Computed values

revTPSS predicts that SnVO<sub>4</sub> [Cmmm] ([100]–[001] shear strain: +3.6%) has a largest on-site spin moment of 0.988 Bohr magnetons.
PBE+U gives manganese(III) oxide (Mn<sub>2</sub>O<sub>3</sub>) [R-3c] (ferromagnetic configuration) a largest on-site spin moment of 3.405 Bohr magnetons. Experiment gives Mn2O3 (Pbca) an ordered moment of 3.1 μB (for Mn, 2 K, neutron powder diffraction).
PBE+U predicts that Ni<sub>2</sub>Cs<sub>2</sub>Si<sub>2</sub>O<sub>7</sub> [P-31m] has a largest on-site spin moment of 1.820 Bohr magnetons.
PBEsol predicts that ordered VS<sub>1.5</sub>Se<sub>0.5</sub> [P3m1] (using the Hf<sub>2</sub>S<sub>3</sub>Se cell parameters) has a largest on-site spin moment of 1.058 Bohr magnetons.
r2SCAN gives MoNiSr<sub>4</sub>O<sub>8</sub> [Cmmm] a largest on-site spin moment of 1.670 Bohr magnetons.
PBEsol gives CoMnEuAs<sub>2</sub> [I-4m2] ([110] axis strained uniaxially by +2.4%) a largest on-site spin moment of 6.663 Bohr magnetons, a strain energy E<sub>s</sub> of 5.036 meV atom⁻¹ and a σ<sub>uniaxial</sub> (tensile > 0) of 4.178 GPa.
PBEsol gives Bi2FeAlO6 [R3] (-1% biaxial strain in the (0001) plane) (remark: not the ground state) a largest on-site spin moment of 3.923 Bohr magnetons, a strain energy E<sub>s</sub> of 2.618 meV atom⁻¹ and a half-trace of the in-plane stress tensor (compression negative) of -3.420 GPa.
WC predicts that spinel ZnCr2S4 [Fd-3m] (-1% uniaxial strain along [001]) has a largest on-site spin moment of 3.044 Bohr magnetons.